Benchmark for parapierrotite (TlSb5S8)

Volume. In the lab it is 25.42 Å³/atom (diffraction) and 25.42 Å³/atom (diffraction). Calculations give 25.68 Å³/atom with r2SCAN+rVV10.

Density. Measurements give 5.07 g/cm³ (directly measured density). Calculations give 4.94 g/cm³ with r2SCAN+rVV10.